First-principles data

As measured, unstrained NbSiAs (P4/nmm) has a band gap of 0 eV (a metal, no gap). NbSiAs (P4/nmm, No. 129) (-3% biaxial strain in the (110) plane) was studied in HSE06, where its calculated band gap equals 0.0 eV. Experiment gives unstrained ZnO (P63mc) a band gap of 3.37 eV (300 K). Within GW (G0W0 from HSE06), ZnO (P3m1) (-1.2% biaxial strain in the (0001) plane) is found to have a calculated band gap of 3.0 eV. Measurements on In2O3 (cubic, Ia-3) find a band gap of 2.6 eV (indirect, forbidden). diindium trioxide (In2O3) (C2/m, No. 12) was studied in PBE0, where its calculated band gap equals 2.8 eV. Within HSE06, Nb2CuSb3 (P-4m2, No. 115) (+1.5% uniaxial strain along [001], other dimensions held) is found to have a calculated band gap of 0.0 eV. Measurements on unstrained SiC (2H, P63mc) find a band gap of 3.33 eV (indirect, exciton gap). Within TASK, wurtzite carborundum (-0.5% uniaxial strain along [11-20]) is found to have a calculated band gap of 3.0 eV. InAuNiPd (Pmmm, No. 47) (-2% biaxial strain in the (001) plane) was studied in HSE03, where its calculated band gap equals 0.0 eV. Within WC, TaTiNb4Si4 (P4/m) is found to have a calculated band gap of 0.0 eV. GaRh2CaSi (I4mm, No. 107) (at 5 GPa) was studied in HSE06, where its calculated band gap equals 0.0 eV. Sn7SSe5Te (R3m, No. 160) (on the lattice of Ge7SSe5Te) was studied in r²SCAN, where its calculated band gap equals 0.0 eV. ordered InTeBr0.5I0.5 (Cm, No. 8) was studied in optPBE-vdW, where its calculated band gap equals 1.1 eV. InZnAsS (R3m, No. 160) was studied in N12-SX, where its calculated band gap equals 1.0 eV. In the lab, Ga2Au (CaF2 type, Fm-3m) shows a band gap of 0 eV (a metal, no gap). Within HSE03, Ga2Au (Ibam, No. 72) is found to have a calculated band gap of 0.0 eV.